Simulation summary

Q: What does LDA give for Li2 Ni1 O4 Zr1 (space group C2/m, No. 12)?
A: The highest spin magnetic moment among all atomic sites is 1.494 μ_B.

Task: estimate the r²SCAN result for CuCrGeO4 (space group P6222).
Answer: highest spin magnetic moment among all atomic sites 3.200 μ_B

Q: What does r²SCAN give for Bi1 Cr1 O3 (space group R32, No. 155) ([0001] axis strained uniaxially by -3%)?
A: The highest spin magnetic moment among all atomic sites is 2.446 μ_B, the total energy per atom referenced to zero strain is 2.926 meV per atom and the tension-positive uniaxial stress is -2.392 GPa.
In experiments on unstrained Bi1 Cr1 O3 (C2/c), the ordered moment is 2.55 μB (for Cr, by neutron diffraction).

Q: What does r²SCAN give for AgZnVO4 (space group P4122)?
A: The highest spin magnetic moment among all atomic sites is 0.000 μ_B.

Task: estimate the MS2 result for Ba1 Fe2 O6 Zr1 (space group P4/mmm, No. 123).
Answer: highest spin magnetic moment among all atomic sites 0.860 μ_B

Q: What does PBE give for Ti3CrGaAl11 (space group P4mm)?
A: The highest spin magnetic moment among all atomic sites is 2.170 μ_B.

Task: estimate the PBE+U result for double perovskite Ca2MnReO6 (space group P2_1/c, No. 14).
Answer: highest spin magnetic moment among all atomic sites 4.520 μ_B
Experimentally, it has an ordered moment of 4.35 μB (monoclinic double perovskite, for Mn, 2 K, neutron powder diffraction).

Q: What does PBE give for YFeGa3 (space group P4/mmm)?
A: The highest spin magnetic moment among all atomic sites is 1.800 μ_B.

Q: What does LDA give for F3 K1 Mn1 (space group Pm-3m, No. 221) (at the lattice parameters of KCuF3)?
A: The highest spin magnetic moment among all atomic sites is 4.020 μ_B.
Measurements on unstrained F3 K1 Mn1 (perovskite, Pm-3m) find an ordered moment of 5.1 μB (for Mn, neutron diffraction).

Q: What does HSE06 give for a sheet of CuBrCl?
A: The highest spin magnetic moment among all atomic sites is 0.609 μ_B.

Q: What does r2SCAN0 give for Cr1 F2 (space group P2_1/c, No. 14) ((100) plane strained biaxially by +1.2%)?
A: The highest spin magnetic moment among all atomic sites is 3.790 μ_B.
As measured, unstrained Cr1 F2 (distorted rutile, P21/c) has an ordered moment of 4 μB (for Cr).

Task: estimate the r2SCAN0 result for Cl2 Mn1 (space group C2/m, No. 12).
Answer: highest spin magnetic moment among all atomic sites 4.595 μ_B

Task: estimate the PBE result for B2 Fe1 Nb2 (space group Pmc2_1, No. 26).
Answer: highest spin magnetic moment among all atomic sites 1.870 μ_B

Q: What does PBE+U give for Al3 Eu2 Ir1 (space group P6_3/mmc, No. 194)?
A: The highest spin magnetic moment among all atomic sites is 6.740 μ_B.

Task: estimate the PBEsol result for Cs1 Fe1 S2 (space group Immm, No. 71) (+1.5% strain along [010], no Poisson relaxation).
Answer: highest spin magnetic moment among all atomic sites 3.098 μ_B

Task: estimate the HSE06 result for Cs2 Mn1 Te2 (space group Ibam, No. 72) ([010] axis strained uniaxially by -3%).
Answer: highest spin magnetic moment among all atomic sites 4.486 μ_B

Task: estimate the r²SCAN result for Cr8 K2 O17 (space group C2/m, No. 12).
Answer: highest spin magnetic moment among all atomic sites 2.360 μ_B

Q: What does r²SCAN give for Sr3V2O8 (space group R-3m)?
A: The highest spin magnetic moment among all atomic sites is 0.000 μ_B.

Q: What does PBE+U give for Ba1 Cr1 F7 Fe1 (space group C2/c, No. 15)?
A: The highest spin magnetic moment among all atomic sites is 3.770 μ_B.

Task: estimate the PBE result for Tl2MnGeTe4 (space group I-42m).
Answer: highest spin magnetic moment among all atomic sites 3.970 μ_B

Q: What does PBEsol give for Fe1 La1 O4 Sr1 (space group Cmcm, No. 63) (remark: doubtful)?
A: The highest spin magnetic moment among all atomic sites is 2.824 μ_B.
In experiments on Fe1 La1 O4 Sr1 (K2NiF4 type, I4/mmm), the ordered moment is 4.96 μB (single crystal, for Fe).

Task: estimate the PBEsol result for TiNbO4 (space group Pca21).
Answer: highest spin magnetic moment among all atomic sites 0.383 μ_B

Q: What does SCAN give for DyTaO4 (space group P2/c) (remark: not the ground state)?
A: The highest spin magnetic moment among all atomic sites is 4.911 μ_B.

Task: estimate the r²SCAN result for Ca4 Fe6 O13 (space group Fmm2, No. 42).
Answer: highest spin magnetic moment among all atomic sites 3.970 μ_B

Q: What does r²SCAN give for Cd1 Mn1 Te2 (space group I-42d, No. 122)?
A: The highest spin magnetic moment among all atomic sites is 4.328 μ_B.

Task: estimate the revTPSS result for ordered Cd2MnS1.5Se1.5 (space group P3m1, No. 156) (at the lattice parameters of Cd4Zn2S3Se3) (remark: doubtful: the run may have ended in a false, metastable or unconverged electronic or spin state).
Answer: highest spin magnetic moment among all atomic sites 4.392 μ_B

Task: estimate the MS2 result for Al2 Li3 Ni1 O6 (space group C2/m, No. 12).
Answer: highest spin magnetic moment among all atomic sites 0.829 μ_B

Task: estimate the PBE result for Nb1 O8 Ti3 (space group C222, No. 21) ((001) plane strained biaxially by +1%).
Answer: highest spin magnetic moment among all atomic sites 0.122 μ_B, total energy per atom referenced to zero strain 1.310 meV per atom and average in-plane stress (tensile positive) 1.834 GPa

Task: estimate the HSE06 result for Co4 N1 (space group Pm-3m, No. 221).
Answer: highest spin magnetic moment among all atomic sites 1.952 μ_B
Experimentally, Co4 N1 (Pm-3m) has an ordered moment of 1.75 μB (film, for Co, 17 K, polarised neutron reflectivity at 0.5 T).

Q: What does PBEsol give for Cu1 F6 Pb1 (space group P-1, No. 2)?
A: The highest spin magnetic moment among all atomic sites is 0.768 μ_B.

Task: estimate the WC result for C2 Cu1 Fe1 O6 (space group R-3, No. 148) ((0001) plane strained biaxially by -2.25%).
Answer: highest spin magnetic moment among all atomic sites 3.853 μ_B

Task: estimate the PBEsol result for Eu1 Pb1 Se1 Te1 (space group R3m, No. 160) ((0001) plane strained biaxially by -0.75%).
Answer: highest spin magnetic moment among all atomic sites 6.613 μ_B, total energy per atom referenced to zero strain 0.725 meV per atom and average in-plane stress (tensile positive) -0.462 GPa